{"formula": "tetragonal V2ZnK2O7", "sg": "P-421m", "case": "temperature: 300", "xc": "HSE06 hybrid DFT", "c-axis κl at T = 300 K obtained by solving the BTE at the HSE06 level [W/m·K]": 0.57}
{"formula": "cubic AcAs", "sg": "Fm-3m", "case": "temperature: 300", "xc": "Boltzmann equation in r2SCAN+rVV10", "lattice thermal conductivity (κxx + κyy + κzz)/3 at 300 K (r2SCAN, BTE) [W/m·K]": 11.44, "smallest principal value of the lattice thermal conductivity tensor at 300 K from the Boltzmann transport equation with r²SCAN [W/m·K]": 11.44, "max-to-min anisotropy ratio of the phonon thermal conductivity at 300 K from r²SCAN BTE calculations": 1.00, "mean relative spectral width of the phonon modes at 300 K from Boltzmann transport theory at the r²SCAN level [%]": 0.70, "coherence fraction κC/(κP + κC) at 300 K from r2SCAN BTE calculations [%]": 0.00}
{"formula": "hexagonal Os2B", "sg": "P63/mmc", "case": "(0001) surface plane", "xc": "r2SCAN meta-GGA", "surface energy γ [J m-2]": 3.3}
{"formula": "monoclinic MoLaBO6", "sg": "P21", "xc": "HSE06 hybrid DFT", "calculated Eg^dir [eV]": 5.36}
{"formula": "Hf4TaN5", "sg": "I4/m", "xc": "r2SCAN meta-GGA", "G [GPa]": 159, "tensile modulus [GPa]": 405}
{"formula": "Mg4Se3S", "sg": "R3m", "xc": "r2SCAN+rVV10", "magnetic moment per atom [Bohr magnetons per atom]": 0.0}
{"formula": "4H-indium(III) antimonide", "sg": "P63mc", "measured": "InSb (F-43m): volume 33.85 Å³/atom (diffraction)", "xc": "HSE06 hybrid DFT", "V/N [A^3/atom]": 35}
{"formula": "monoclinic Zn4Se5", "sg": "C2", "xc": "r2SCAN+rVV10", "crystallographic density Dx [g/cm3]": 5.24, "ΔE vs. competing phases [meV/atom]": 51, "cohesive energy [eV atom⁻¹]": 2.93}
{"formula": "BeB2", "sg": "F-43m", "measured": "BeB2 (phase not stated): formation enthalpy -15.5 kcal/mol, or -0.224 eV/atom (298 K)", "xc": "HSE06 hybrid DFT", "E_f [eV atom⁻¹]": 0.0}
{"formula": "orthorhombic Ru7LiN", "sg": "Imm2", "xc": "r2SCAN meta-GGA", "E_f [eV atom⁻¹]": -0.1}
{"formula": "Cu3Au-type PtNi3", "measured": "saturation moment per atom 0.415 μB (Cu3Au type, 0 K, ordered state)", "xc": "r2SCAN meta-GGA", "magnetic moment per atom [Bohr magnetons per atom]": 0.7}
{"formula": "Sr3Be4Si4B4O21", "sg": "P21", "xc": "r2SCAN meta-GGA", "crystallographic density Dx [g/cm3]": 3.71, "ΔE vs. competing phases [meV/atom]": 18, "cohesive energy [eV atom⁻¹]": 6.45}
{"formula": "orthorhombic NbTlSe3", "sg": "Cmc21", "case": "(0 1 1) surface plane", "xc": "r2SCAN+rVV10", "surface energy γ [J m-2]": 0.3}
{"formula": "tetragonal Al2Rh2Ru2TiZr", "sg": "P-4m2", "case": "temperature: 300", "xc": "r2SCAN meta-GGA", "four-phonon (4ph) share of scattering among the phonons responsible for heat transport at 300 K from the Peierls–Boltzmann equation in r2SCAN [%]": 3.0, "mean free path above which phonons carry half of the heat at 300 K (Boltzmann transport, r²SCAN) [nm]": 53.0}
{"formula": "cubic Ta3SiN4", "sg": "Pm-3m", "xc": "r2SCAN, with independent particles", "imaginary part of the film's refractive index at 248 nm": 1.60, "n_film(248 nm)": 1.50}
{"formula": "Zn3Be2S5", "sg": "Cm", "case": "(10-2) surface", "xc": "r2SCAN meta-GGA", "surface energy γ [J m-2]": 0.6}